| crystal | symmetry | observed | theory | remark | computed energy band gap [eV] |
|---|---|---|---|---|---|
| monoclinic Na3BN2 | P21/c | - | r2SCAN+rVV10 | - | 2.19 |
| CaTeO3 | P21 | - | HSE | - | 4.72 |
| rhombohedral Lu3AlO6 | R-3 | - | DD-RSH-CAM with spin-orbit coupling | - | 7.61 |
| Gd3YO6 | R-3 | - | HSE | - | 5.52 |
| monoclinic BiInO4 | P2/c | - | HSE06+D3 | - | 1.44 |
| tetragonal Cu2CdO4 | I41/a | - | r2SCAN+U | - | 0.60 |
| Ho(TeO3)Cl | Pnma | - | r2SCAN+rVV10 | 4f levels left out | 4.25 |
| orthorhombic AgPbSbTe3 | Imm2 | - | HSE | - | 0.00 |
| rhombohedral strontium hafnium oxide (SrHfO3) | R-3 | SrHfO3 (cubic perovskite, Pm-3m): band gap = 6.1 eV | HSE | - | 6.21 |
| trigonal ordered ZnTe0.8Se0.2 | P3m1 | - | DD-RSH-CAM with spin-orbit coupling | - | 1.65 |
| tetragonal BaZn2Sn2 | I4/mmm | - | r²SCAN | - | 0.00 |
| monoclinic cadmium pyrotantalate (Cd2Ta2O7) | C2/m | Cd2Ta2O7 (Fd-3m): band gap = 3.35 eV | HSE | - | 4.83 |
| orthorhombic NaNb2O4 | Pbcm | - | r²SCAN | - | 0.00 |
| monoclinic NaAlTi3O8 | Cm | - | HSE | - | 4.27 |
| tetragonal CuMg2InS4 | I-42m | - | HSE | - | 2.47 |
| Ga2Te3 | R-3c | Ga2Te3 (sphalerite, F-43m): band gap = 1.35 eV (298 K) | HSE | - | 0.00 |
| rhombohedral β-cuprous thiocyanate | - | band gap = 3.6 eV (beta, hexagonal (rhombohedral), powder, UV-visible absorption) | DD-RSH-CAM with spin-orbit coupling | - | 4.67 |
| Lu2GeTe | I41/amd | - | r2SCAN+rVV10 | - | 0.00 |
| MgHgZn2Se4 | I-42m | - | HSE | - | 1.98 |
| Pb3ZrTi2O9 | Pmm2 | - | G0W0 with spin-orbit coupling | - | 3.70 |
| monoclinic NaGeSbO5 | C2/c | - | DD-r2SCANH with spin-orbit coupling | - | 5.84 |
| YMoC2 | Pnma | - | GGA-PBEsol | - | 0.00 |
| Mg3Cd2Te5 | R3m | - | HSE | - | 2.23 |
| cubic cadmium(II) telluride | - | band gap = 1.5 eV (zinc blende) | r2SCANh | - | 1.65 |
| tetragonal AZTS (Ag2ZnSnS4) | I-4 | - | r²SCAN | - | 0.95 |
| orthorhombic Mg3Te2Se | Cmc21 | - | HSE | - | 3.37 |
| trigonal Sc6Ni2Pd | P-3m1 | - | r²SCAN | - | 0.00 |
| tetragonal gadolinium sesquitelluride (Gd2Te3) | P-4m2 | - | HSE | - | 0.41 |
| monoclinic rubidium tetraperoxomolybdate(VI) (Rb2Mo(O2)4) | P21/c | - | G0W0 with spin-orbit coupling | - | 4.52 |
| cubic praseodymium dititanate (Pr2Ti2O7) | Fd-3m | - | HSE | 4f levels left out | 4.49 |
| monoclinic Rb2ZrSe3 | C2/c | - | HSE | - | 2.11 |
| Ag2MgSiSe4 | I-42m | - | HSE | - | 1.83 |